Simulation summary

Compound	Symmetry	System	Method	Remark	Volume per atom [Å³/atom]	expt.
Pt₃PdGeSi₃	Pm, no. 6	-	PBEsol	-	15.2	-
hafnium zirconium titanium sulfide Hf₂Zr₂TiS₁₀	R-3m, no. 166	-	SevenNet-l3i5 (machine-learned potential)	-	18.8	-
indium aluminum nitride In₅AlN₆	Cm, no. 8	+2.25% uniaxial strain along [100]	PBEsol	-	14.7	-
yttrium lutetium aluminum oxide YLuAl₂O₆	P-3m1, no. 164	+2% biaxial strain in the (10-10) plane	MACE-MPA-0 (machine-learned potential)	-	11.9	-
aluminum gallium phosphide AlGa₃P₄	P-43m, no. 215	+1.2% biaxial strain in the (001) plane	r2SCAN	-	20.8	-
C14 Laves phase TiFe₂	-	+2% biaxial strain in the (11-20) plane	PBEsol	-	12.1	unstrained TiFe2 (P63/mmc): volume 12.89 Å³/atom (diffraction)
α-cristobalite silicon dioxide	P4₁2₁2, no. 92	-	Vashishta (force field)	-	13.5	volume 14.27 Å³/atom (diffraction)
lithium potassium bromide LiKBr₂	P4/mmm, no. 123	-	PBE	-	27.4	-
indium(I) bromide	Pm-3m, no. 221	-	PBEsol	-	29.1	InBr (Cmcm): volume 32.67 Å³/atom (diffraction)
gallium aluminum arsenide GaAl₅As₆	Pmm2, no. 25	-	PBEsol	-	22.9	-
hexagonal indium(III) nitride	-	-0.75% biaxial strain in the (0001) plane	PBEsol	-	15.3	unstrained InN (P63mc): volume 15.39 Å³/atom (diffraction)
delta-titanium mononitride	-	-	optB88-vdW	-	9.6	volume 9.51 Å³/atom (diffraction)
Zr₂Mo₂C₃Si	P6₃mc, no. 186	-2% uniaxial strain along [0001]	PBEsol	-	12.5	-
zirconium titanate	P-4m2, no. 115	at 12 GPa	PET-MAD-S 1.6 (machine-learned potential)	-	10.0	-
MgTiGeO₅	Amm2, no. 38	+3% biaxial strain in the (100) plane	PBEsol	-	11.5	-
titanium palladium silicide TiPdSi₂	Pmc2₁, no. 26	+1.5% biaxial strain in the (001) plane	PET-OMat-S (machine-learned potential)	-	15.1	-
CsCl-type cesium iodide	-	-	PET-OMAD-S (machine-learned potential)	-	45.6	volume 47.62 Å³/atom (diffraction)
Zr-Ti-Cu compound ZrTiCu₂	P4mm, no. 99	-0.5% biaxial strain in the (001) plane	PBEsol	-	15.4	-
delafossite PrCuO₂	-	-	PBE	-	17.4	volume 17.34 Å³/atom (diffraction)
rhombohedral bismuth	-	-	MACE-MPA-0 (machine-learned potential)	-	37.0	volume 35.07 Å³/atom (78 K, diffraction)
Ru₄GeSi	P-6, no. 174	-	PET-OMat-S (machine-learned potential)	-	14.1	-
nickel gallium silicide Ni₆GaSi	P4/mmm, no. 123	-	LDA	-	10.4	-
In-Cu-Ni-Sn compound InCuNiSn	F-43m, no. 216	-	PBEsol	-	17.0	-
Cu₆SeS₅	Cm, no. 8	-2.4% biaxial strain in the (010) plane	r2SCAN	-	16.7	-
Mo-Fe-Ga compound MoFeGa	I4mm, no. 107	+3.6% uniaxial strain along [001]	SevenNet-0 (machine-learned potential)	doubtful: it relaxed to a cell whose proportions differ from the given one's by over 8%	13.7	-
silver(I,III) oxide	P4₂/mmc, no. 131	-	PBEsol	-	14.3	AgO (C2/c): volume 13.33 Å³/atom (diffraction)
sodium silver antimonide NaAg₄Sb₂	R-3m, no. 166	-	PET-OMAD-S (machine-learned potential)	-	21.9	-
MoPAs	Cmc21	+3.6% uniaxial strain along [100]	PET-OMAD-S (machine-learned potential)	-	15.7	-
Pt-Hg-In compound PtHgIn	P3m1, no. 156	P3m1 order with 67% unlike pairs	PBEsol	-	21.7	-
cobalt monoboride	Cmcm, no. 63	-	PET-OMat-S (machine-learned potential)	-	7.8	CoB (Pnma): volume 7.86 Å³/atom (diffraction)
Cd₂STe	R3m, no. 160	-	PBEsol	-	29.3	-
gamma-Nb₄N₃	I4/mmm, no. 139	+2% biaxial strain in the (001) plane	SevenNet-0 (machine-learned potential)	-	12.5	-